{"formula": "cubic Rb2Se", "case": "(110) surface, t_film = 17.2 Å", "xc": "PBE0@PBE", "calculated E_g [eV]": 3.10}
{"formula": "BaSrTi2O6", "sg": "Fm-3m", "xc": "DFT-r2SCAN", "calculated E_g [eV]": 2.43, "measured": "Ba0.5Sr0.5TiO3 (alloy, Pm-3m): optical gap = 3.96 eV (film)"}
{"formula": "tetragonal ordered Ge0.5Si0.5O2", "sg": "I41md", "xc": "DFT-PBEsol", "calculated E_g [eV]": 3.01}
{"formula": "InGa2Al2Sb5", "sg": "R3m", "case": "(11-20) surface, 6.6 Å film", "xc": "DFT-r2SCAN", "calculated E_g [eV]": 0.31}
{"formula": "monoclinic Zn2GeP2Cl2", "sg": "C2", "xc": "PBE+D3(BJ)", "calculated E_g [eV]": 0.44}
{"formula": "AlRu", "case": "(110) surface slab, thickness ~8 Å, Ti replacing the outermost Al atoms", "xc": "DFT-PBE", "calculated E_g [eV]": 0.00}
{"formula": "wurtzite InP", "sg": "P63mc", "case": "(10-10) surface, 14.6 Å film", "xc": "HSE06@PBE", "calculated E_g [eV]": 1.44, "measured": "InP (P63mc): band gap = 1.42 eV (nanostructure, 300 K, photoluminescence)"}
{"formula": "tetragonal ordered Ba0.5Sr0.5Sb3", "sg": "P4/mmm", "xc": "DFT-r2SCAN", "calculated E_g [eV]": 0.00}
{"formula": "rhombohedral CdSnAs2", "sg": "R-3m", "case": "(11-20) surface, t_film = 7.9 Å", "xc": "RPBE", "calculated E_g [eV]": 0.00, "measured": "bulk CdSnAs2 (I-42d): band gap = 0.26 eV"}
{"formula": "rhombohedral ordered PbS0.2Se0.4Te0.4", "sg": "R3m", "case": "(11-20) surface, t_film = 4.4 Å", "xc": "PW91", "calculated E_g [eV]": 1.48}
{"formula": "trigonal LuF3", "sg": "P-3m1", "case": "(10-10) surface, t_film = 6.6 Å", "xc": "HSE06@PBE", "calculated E_g [eV]": 9.82}
{"formula": "monoclinic ScNbSe4", "sg": "P2/m", "case": "freestanding sheet, 2-layer-thick film", "xc": "rVV10", "calculated E_g [eV]": 0.00}